[DFT-r2SCAN] LaFe4Al8 in P1: volume per atom = 15 A^3/atom
[DFT-r2SCAN] magnesium metasilicate in No. 15: volume per atom = 12 A^3/atom [experiment: MgSiO3 (Pbca): volume = 10.41 Å³/atom (diffraction)]
[DFT-r2SCAN] Fe2Ni2Ir in P-4m2: volume per atom = 12 A^3/atom
[r²SCAN+U] CrGaFe2O6 in No. 8: volume per atom = 11 A^3/atom
[DFT-HSE06] NbHf2O6 in No. 14: volume per atom = 11 A^3/atom
[r²SCAN+rVV10] Li3CaCuTe3 in R3m: volume per atom = 24 A^3/atom
[DFT-r2SCAN] RuO3 in Pm-3m: volume per atom = 13 A^3/atom
[DFT-r2SCAN] Zr2MgO5 in No. 12: volume per atom = 13 A^3/atom
[r²SCAN+U] HfTi2O5 in Cmc21: volume per atom = 13 A^3/atom
[DFT-r2SCAN] VSr5Sb4 in No. 36: volume per atom = 38 A^3/atom
[DFT-r2SCAN] Nb8C in No. 11: volume per atom = 17 A^3/atom
[r²SCAN+rVV10] InHfPSe6 in P21/c: volume per atom = 28 A^3/atom
[DFT-r2SCAN] AlGe in No. 51: volume per atom = 19 A^3/atom
[DFT-r2SCAN] Ni4ScP2 in No. 136: volume per atom = 12 A^3/atom
[r²SCAN+U] iron dioxide in No. 136: volume per atom = 10 A^3/atom [experiment: FeO2 (P1): volume = 14.21 Å³/atom (diffraction)]
[DFT-r2SCAN] Ir4B in No. 11: volume per atom = 13 A^3/atom
[r²SCAN+rVV10] Sn2VO6B in No. 14: volume per atom = 12 A^3/atom
[DFT-r2SCAN] Y2SiI2 in No. 164: volume per atom = 34 A^3/atom
[r²SCAN+rVV10] FeMnSe2I in No. 12: volume per atom = 26 A^3/atom
[r²SCAN+U+rVV10] H3O2Fe2As4F25 in No. 11: volume per atom = 13 A^3/atom
[r²SCAN+rVV10] Mg2BiSe3F in No. 14: volume per atom = 21 A^3/atom
[r²SCAN+D4] YPtBi in F-43m: volume per atom = 25 A^3/atom
[DFT-r2SCAN] SrTa3Au in Pmma: volume per atom = 23 A^3/atom
[r²SCAN+U] NiMo2O6 in C2/m: volume per atom = 11 A^3/atom
[r²SCAN+U+rVV10] SnMn2SiO6 in No. 33: volume per atom = 12 A^3/atom
[r²SCAN+rVV10] Ni2CoP in No. 81: volume per atom = 11 A^3/atom
[r²SCAN+U] Ni2SiO5 in No. 6: volume per atom = 12 A^3/atom
[r²SCAN+rVV10] MgAlPO in P2: volume per atom = 15 A^3/atom
[r²SCAN+rVV10] SnGa6HgAs8 in No. 216: volume per atom = 24 A^3/atom
[r²SCAN+rVV10] VSnYS5 in No. 4: volume per atom = 22 A^3/atom
[DFT-r2SCAN] tribarium dinitride in No. 167: volume per atom = 26 A^3/atom
[DFT-r2SCAN] W3Zr2B3 in No. 63: volume per atom = 13 A^3/atom